In the lab, Nb3Mo (alloy, Im-3m) shows a Debye temperature of 305 K (calorimetric, low-temperature specific heat).
Task: estimate the SevenNet-0 (machine-learned potential) result for orthorhombic Nb3Mo (Immm).
Answer: arithmetic mean of the Voigt and Reuss shear moduli 18.97 GPa, isotropic Young's modulus in the Voigt–Reuss–Hill (VRH) scheme 55.17 GPa, VRH Poisson's ratio 0.454, longitudinal wave velocity of the polycrystalline aggregate 5.053 km/s, polycrystalline shear wave velocity 1.467 km/s and θD from elastic constants 191.3 K

Task: estimate the SevenNet-l3i5 (machine-learned potential) result for CaZn7O8 (P3m1).
Answer: arithmetic mean of the Voigt and Reuss shear moduli 33.14 GPa, isotropic Young's modulus in the Voigt–Reuss–Hill (VRH) scheme 90.97 GPa, elastic tensor component C11 166.6 GPa, elastic tensor component C12 103.7 GPa, elastic tensor component C13 91.42 GPa and elastic tensor component C33 165.7 GPa

Q: What does HSEsol give for rhombohedral Sc3In3TiSe8 (R-3m)?
A: The calculated energy gap is 0.0 eV.

Task: estimate the HSE06 result for hexagonal ScCuSi (P-62m) (remark: doubtful: it includes the strain energy of another functional's geometry).
Answer: ΔEf -0.7 eV per atom

Q: What does HSE06 give for tetragonal CaCuPtSi2 (I-4m2) (-1.2% isotropic strain within the (001) plane)?
A: The average volume per atom is 17 Å^3/atom.

Q: What does HSE06 give for orthorhombic ordered Ta0.5Nb1.5Ru (Amm2)?
A: The DOS near EF (about ±0.4 eV) is 0.599 states/eV per atom, the largest normal-mode wavenumber at the simulation cell's Brillouin-zone center is 270.8 cm⁻¹ and the mixing energy relative to Ta2Ru and Nb2Ru in the I4/mmm structure is -3.427 meV per atom.

Task: estimate the HSE06 result for In2B3As2Sb3 (Imm2).
Answer: ΔEf 0.3 eV per atom

Q: What does PBEsol give for tetragonal Ga3B4P7 (I-4m2) (-3% isotropic strain within the (100) plane)?
A: The E(ε) − E(0) is 25.01 meV per atom and the mean in-plane stress (negative in compression) is -9.182 GPa.